Calculated properties

Pt3Co (Cmmm), double counting: fixed, bands: r2scan, kelvin: 600 by r2SCAN+DMFT at 600 K with a fixed double counting, paramagnetic, with an assumed rate for phonons → ρ_DMFT(600 K) 26 uOhm cm, DFT+DMFT thermopower S(600 K) -14 μV/K
SnTiF6 (R-3) by r2SCAN → ε∞ 3.07, wavenumber of the lowest optical phonon at the Γ point 31 cm^-1, maximum phonon frequency ω_max at Γ (with NAC) 676 cm^-1, mean polar phonon frequency 33 cm^-1
Al5Zr6C9 (P63/mmc) by r2SCAN+rVV10 → magnetic moment 0.00 μ_B/atom
LiTaO2 (P63/mmc), temperature: 300, mass of: Li, mass: 24.3 by Boltzmann equation in PET-MAD, on a structure that the potential relaxed and DFT didn't, with Li's mass set to 24.3 → average lattice thermal conductivity at room temperature from the Boltzmann transport equation (machine-learned potential, mass of one element changed) 10.37 W m⁻¹ K⁻¹, maximum directional κ_lat at room temperature from the phonon BTE with an ML potential and an artificial mass for one element 13.62 W m⁻¹ K⁻¹, phonon thermal conductivity κph in the lowest-κ direction at room temperature, from the Boltzmann equation with an ML potential and a modified mass for one element 3.87 W m⁻¹ K⁻¹, lattice thermal conductivity anisotropy ratio κ_max/κ_min at room temperature (BTE, machine-learned potential, one element's mass changed) 3.52, average isotopically pure lattice thermal conductivity at room temperature (BTE, machine-learning potential, atomic mass of one element changed) 10.84 W m⁻¹ K⁻¹, phonon ⟨Γ/ω⟩ at room temperature (MLIP, BTE, modified mass for one element) 1.78 %
BeAl2S4 (Pnma) by r2SCAN+rVV10 → V/N 16.5 A^3/atom
PdLi2 (R-3m) by optB86b-vdW → calculated bandgap energy 0.00 eV
InSb2 (P-3m1) by r2SCAN → V/N 28.9 A^3/atom
Al2MnGeO6 (R3) by r2SCAN+U → E_f -2.65 eV atom⁻¹
LiLa3Y3Al3Se14 (P3), (11-21) surface by r2SCAN+rVV10 → surface energy 0.73 J m-2
SnPtO4 (P-421m) by r2SCAN → V/N 11.5 A^3/atom
stannite Cu2CdGeSe4 (I-42m) by HSE06 → calculated bandgap energy 0.93 eV [lab value: band gap = 1.29 eV (300 K)]
Nb4BAs3 (P63/mmc), (11-22) surface by PBEsol → workfunction 4.10 eV
Al3FeCu12S16 (I-43m) by r2SCAN → largest atom-resolved magnetic moment 3.12 Bohr magnetons, magnetisation μ0M 0.00 T, magnitude of the spin polarisation P at the Fermi energy 0.00 %, energy gain of the FM state over the most stable alternative spin configuration -68 meV per magnetic atom
Si2ON2 (Cmc21) by HSE06 → calculated lowest direct bandgap 6.68 eV
Al2Ga2Li5 (P-3m1) by PBEsol → bulk modulus 45 GPa
Hf2ScN3 (P63mc) by r2SCAN → magnetic moment 0.00 μ_B/atom